DFT results

* Al₂InGa₃As₂N₄ (space group #1): DFT (PBEsol) ρ 5.488 g/cm³, mean nearest-neighbour (NN) spacing 2.038 angstrom, lattice constant a 5.645 angstrom, b-axis length 5.941 angstrom, c 6.035 angstrom, mean nearest-neighbour (NN) distance of arsenic for a coordination number of 4 2.445 angstrom
* Ta₄N₅(001) surface (space group #87), 8.5 Å slab: DFT (PBEsol) electron work function 3.11 eV
* corundum-type diindium trioxide(101̄1) surface, 6.9 Å slab: HSE06@PBE calculated band gap 2.85 eV [expt.: bulk In2O3 (corundum (α), R-3c): optical gap = 3.7 eV]
* HfTiN (space group #65): revPBE calculated band gap 0.00 eV
* LaLuTa₂O₈ (space group #3): DFT (PBEsol) (remark: doubtful) hole effective mass mh* harmonically averaged over directions 2.423 m0
* RbKBa₃Sr₃ (space group #6): r2SCAN+D4 (remark: doubtful: it includes the strain energy of another functional's geometry) ΔHf 0.13 eV per atom
* zirconium diphosphide (ZrP₂) (space group #62): RPBE D(E) averaged from about 0.4 eV below to about 0.4 eV above EF 0.180 states/eV per atom
* 2H-WSSe (space group P63mc): SevenNet-0+D3(BJ) (machine-learned potential) mean atomic volume 18.5 Å³ per atom
* SnSi₃CGe₃ (space group #160), neutral interstitial Cu atom, supercell size: 32 atoms: DFT (PBE) displacement d_max of the most displaced host atom 2.103 angstrom
* Ag (space group Fm-3m), (111) surface, 11.7 Å film: EAM (force field) surface energy per unit area 0.62 J/m² [expt.: Ag (Fm-3m): mean surface energy = 1.14 J/m² (crystal-vapour)]
* BC8 germanium(110) surface, 7.3-Å-thick slab passivated with hydrogen: DFT (LDA) ionization energy 4.59 eV
* PbCdSnTe3 (space group P3m1), neutral Te vacancy (next to 3 Pb and 3 Sn), 24-atom cell: rev-vdW-DF2 D(E) averaged from about 0.4 eV below to about 0.4 eV above EF 0.272 states/eV per atom
* GaS (space group P63mc): PBE0@PBE calculated band gap 2.89 eV [expt.: GaS (β): band gap = 2.5 eV (indirect)]
* YLuTa₂O₈ (space group #3): DFT (LDA) (remark: doubtful: it includes the strain energy of another functional's geometry) ΔHf -3.67 eV per atom
* Zn₂SiGeAs₄ (space group #82), Bi substituting for Ge, 1 out of 4: DFT (r2SCAN) lattice constant a 5.680 angstrom, c 11.21 angstrom, ⟨d⟩ from the doped site to its 4 NNs 2.747 angstrom, volume change per atom 2.765 %
* rutile germanium(IV) oxide(101) surface, 7.3 Å slab: DFT (LDA) electron affinity χ 5.60 eV
* YAl2N3 (space group P-3m1), (10-10) surface, 13.4 Å film: HSEsol calculated band gap 1.15 eV
* TaVN(100) surface (space group #129), 7.6 Å slab: PET-OMat-S (machine-learned potential) surface energy per unit area 2.76 J/m²
* rocksalt tantalum(IV) carbide, N substituting for C, 1 out of 16: DFT (r2SCAN) (remark: doubtful: it includes the strain energy of another functional's geometry) substitution energy -0.95 eV
* L12 LiAu₃(111) surface, 6.9 Å slab: revPBE calculated band gap 0.00 eV
* beta-trigermanium tetranitride(0001) surface (space group #176), 7.7 Å slab: HSE06@PBE ionization energy 6.80 eV
* WMoS3Se (space group P3m1), Nb substituting for W, 1 in 4: PET-OMat-S (machine-learned potential) (remark: doubtful: it includes the strain energy of another functional's geometry) substitution energy -0.86 eV
* K₃Mo₂O₇I (space group #194): revPBE (remark: doubtful: it includes the strain energy of another functional's geometry) ΔHf -2.07 eV per atom
* rhombohedral germanium(II) selenide(112̄0) surface, 15.7 Å slab: DFT (LDA) electron affinity χ 4.42 eV [expt.: GeSe (Pnma): electron affinity = 4.27 eV (ionisation energy less the band gap)]